Computed values

Sr2MnPtO6 [P4/mmm, no. 123]; PW91 (remark: doubtful); largest spin moment on one atom: 3.001 μB
Ta3SnS6 [P63/mcm, no. 193]; PBE; density of states within about 0.4 eV of the Fermi level: 0.267 states/eV per atom
MgTiO3 [P4mm, no. 99]; LDA+U; mean electron effective mass: 0.53 electron masses
La3Ti3Al2C2 [P4mm]; AM05; density of states within about 0.2 eV of the Fermi level: 0.780 states/eV per atom
LuRuB [P-62m, no. 189]; AM05; density of states within about 0.2 eV of the Fermi level: 0.727 states/eV per atom
Ba2Zr7O16 [R-3, no. 148]; PBEsol; hole mass (harmonic mean over directions): 2.598 m_e
MoReS4 [P-6m2], at 0.5 GPa; PBEsol; density of states within about 0.2 eV of the Fermi level: 0.541 states/eV per atom
NbS2Cl2, sheet; LDA; ionization potential: 5.90 eV
Ag2NiAlF7 weberite; PBE+U; largest spin moment on one atom: 1.850 μB
zinc-blende AlN, at 3 gigapascals; MS2 (remark: doubtful); hole mass (harmonic mean over directions): 0.675 m_e
LuNi3Ga2 [P-62m]; PBE; formation energy: -0.56 eV per atom
cubic perovskite SrFeO3 [Pm-3m, no. 221]; PBE+U; density of states within about 0.2 eV of the Fermi level: 0.140 states/eV per atom; spin polarisation near the Fermi level: 63.90 %; largest spin moment on one atom: 3.725 μB [experiment: ordered moment = 2.7 μB (cubic perovskite, for Fe, 77 K, stoichiometric, helical order)]
MgZnO2 [P3m1, no. 156], (0001) plane strained biaxially by +2%, remaining dimensions unchanged; PBE+D3; computed band gap: 1.70 eV [experiment: Mg0.5Zn0.5O (alloy): band gap = 4.5 eV (film)]
Al3As2P [Cmc21, no. 36]; MACE-MPA-0 (machine-learned potential); formation energy: -0.53 eV per atom
Ag2SiO3 [Cmcm, no. 63]; MACE-MPA-0 (machine-learned potential); volume: 15.3 Å³ per atom [experiment: Ag2SiO3 (P212121): volume = 13.35 Å³/atom (diffraction)]
CdGeS2 [I4/mcm]; SCAN; density of states at the Fermi level: 0.345 states/eV per atom
ZnAg3 [Pm-3m, no. 221]; LDA; volume: 15.4 Å³ per atom
SnSiO4 [Cmmm, no. 65]; MACE-MPA-0 (machine-learned potential); shear modulus (Hill average): 129.7 GPa; Young's modulus (Hill average): 326.8 GPa; Poisson's ratio (Hill average): 0.260; longitudinal speed of sound in a polycrystal: 8.365 km/s; transverse speed of sound in a polycrystal: 4.765 km/s; elastic Debye temperature: 726.8 K
ScAl3O6 [R3, no. 146]; PBE; computed band gap: 5.19 eV
YSc3In2N6 [Pmm2]; PBE; formation energy: -1.09 eV per atom
InGa2As3 [I-4m2, no. 119], (001) in-plane biaxial strain of -1.6%; CHGNet 0.3.0 (machine-learned potential) (remark: without LO-TO splitting); highest zone-center phonon frequency: 159 cm⁻¹
B2 RuAl, uniaxially strained by -3% along [001]; PET-OMAD-S (machine-learned potential); lowest optical phonon at the zone centre (negative if imaginary): 317.5 cm⁻¹
CuFeSeTe [R3m]; PET-OMat-S (machine-learned potential); formation energy: 0.05 eV per atom
Ru2CuAl6 [C2/m, no. 12], +3% shear deformation between [010] and [100]; WC+SOC; density of states within about 0.2 eV of the Fermi level: 0.209 states/eV per atom